* zinc-blende CdS (space group F-43m): PET-OMAD-S (machine-learned potential) bulk modulus B 60 GPa; vs measured: CdS (hexagonal, P63mc): bulk modulus 59 GPa (polycrystal, 293 K)
* cubic Sr4SeO3 (space group Pm-3m): WC formation energy from the elements -2.31 eV/atom
* zinc-blende BAs, (001) plane strained biaxially by +2.25%, remaining dimensions unchanged: PET-OMAD-S (machine-learned potential) ΔE vs. the undeformed cell 13.17 meV/atom, average in-plane stress (tensile positive) 6.562 GPa
* AlB2-type TiB2: PET-OMAD-S (machine-learned potential) (remark: without LO-TO splitting) top zone-centre optical mode 886 cm^-1
* CaO, (001) plane strained biaxially by +3.6%, remaining dimensions unchanged: DFT-PBE directionally averaged hole effective mass (harmonic mean) 0.889 m0, ΔE vs. the undeformed cell 25.16 meV/atom, average in-plane stress (tensile positive) 7.289 GPa
* B1 PbSe: DFT-PBEsol lattice parameter a 6.098 Å, ρ 8.384 g/cm^3, mean nearest-neighbour distance 3.049 Å; vs measured: a = 6.124 Å (298 K), density 8.1 g/cm³ (clausthalite, cubic, single crystal)
* Al3P2Sb (space group P3m1): PET-OMAD-S (machine-learned potential) bulk modulus B 69 GPa
* tetragonal ScGaAl2N4 (space group P-42m), +3.6% (001) biaxial strain: MACE-MPA-0 (machine-learned potential) lowest zone-center optical phonon frequency (negative if imaginary) 181.9 cm^-1
* GaP: r2SCAN+D3(BJ) V/N 20.3 A^3/atom; vs measured: volume 20.24 Å³/atom (diffraction)
* fluorite CdF2 (space group Fm-3m), -0.8% biaxial strain in the (001) plane: PET-OMat-S (machine-learned potential) ΔE vs. the undeformed cell 0.896 meV/atom, average in-plane stress (tensile positive) -1.329 GPa
* hexagonal IrAg (space group P-6m2), same cell size and shape as IrCu: DFT-r2SCAN basal-plane ρλ 6.076 10⁻¹⁶ Ω m², c-axis resistivity scaling figure of merit (ρ0λ) 5.848 10⁻¹⁶ Ω m²
* rock-salt BaS: optB88-vdW V/N 33.0 A^3/atom; vs measured: volume 32.58 Å³/atom (diffraction)
* CsLuS2 (space group R-3m): PET-OMAD-S (machine-learned potential) bulk modulus B 41 GPa
* tetragonal ordered Sn0.5Ge0.5Se2 (space group I-4): PET-OMAD-S (machine-learned potential) V/N 28.1 A^3/atom
* rhombohedral CdCl2 (space group R-3m), 1.5 GPa: PBE+D3(BJ) V/N 23.7 A^3/atom; vs measured: CdCl2 (R-3m) at ambient pressure: volume 24.94 Å³/atom (diffraction)
* epsilon-Ti2N (space group P42/mnm), +1.6% uniaxial strain along [110]: DFT-PBE density of states N(E) averaged over approximately EF ± 0.2 eV 0.483 states/eV per atom
* hexagonal Au2CuIn (space group P-6m2): PET-OMAD-S (machine-learned potential) formation energy from the elements 0.04 eV/atom
* wurtzite ZnS, uniaxial [0001] strain of +1.6%: DFT-PBEsol bulk modulus B 76 GPa; vs measured: unstrained ZnS (P63mc): bulk modulus 76 GPa (single crystal)
* TaHfN (space group P4/nmm): PET-OMAD-S (machine-learned potential) Hill-averaged shear modulus GH 71.39 GPa, isotropic Young's modulus in the Voigt–Reuss–Hill (VRH) scheme 189.2 GPa, elastic stiffness coefficient c11 308.1 GPa, elastic stiffness coefficient c12 188.8 GPa, elastic stiffness coefficient c13 120.5 GPa, elastic stiffness coefficient c33 210.4 GPa
* galena (PbS), 1.5 GPa: LAK calculated direct gap Eg,dir 1.162 eV; vs measured: PbS (rocksalt, Fm-3m) at ambient pressure: smallest direct gap 0.41 eV (300 K, direct)
* trigonal IrRhCu2 (space group P3m1): PET-OMat-S (machine-learned potential) lowest zone-center optical phonon frequency (negative if imaginary) 77.97 cm^-1
* tetragonal LaCo2B2 (space group I4/mmm), uniaxial [001] strain of +3%: CHGNet 0.3.0 (machine-learned potential) ΔE vs. the undeformed cell 4.218 meV/atom, uniaxial stress (tension positive) 3.155 GPa
* trigonal Pt2Ga3 (space group P-3m1), (0001) plane strained biaxially by +1.5%, remaining dimensions unchanged: DFT-PBEsol mean nearest-neighbour distance 2.542 Å, shortest bond length from Ga to its first coordination sphere 2.521 Å, distance from Ga to its farthest first-shell neighbor 3.105 Å
* ε-TiH2: RPBE lowest zone-center optical phonon frequency (negative if imaginary) 1059 cm^-1